Computed values

NiPdGe2 [P21/m] / r2SCAN meta-GGA / volume 14.4 Å³/atom
tetragonal tungstia [P4/ncc] / GGA-PBEsol (remark: doubtful: the cell's symmetry or starting geometry may have kept it from a lower structure) / volume 13.9 Å³/atom; vs measured: volume 13.74 Å³/atom (diffraction)
Mg2In3GaO8 [R-3m] / r2SCAN meta-GGA / volume 12.2 Å³/atom
CoNi2 [C2/m] / GGA-PBEsol / volume 10.4 Å³/atom
BeCu2SiS4 [I-4] / r2SCAN meta-GGA / volume 16.6 Å³/atom
Ni2Pd4Ge3 [Amm2], +2% biaxial strain in the (001) plane / r2SCAN meta-GGA / volume 14.3 Å³/atom
Hf3TiN2 [Amm2] / GGA-PBEsol / volume 14.3 Å³/atom
CdMgSe2 [Cmc21] / GGA-PBEsol / volume 25.3 Å³/atom